Calculated properties

When RbInMo₂O₈ (P3̄m1) is calculated with a hybrid's calculation of manganese's light (HSE06 ΔSCF on r2SCAN+U's structure, scaled to measurement), the spectral position of the Mn(IV) ²E line is 1.72 eV.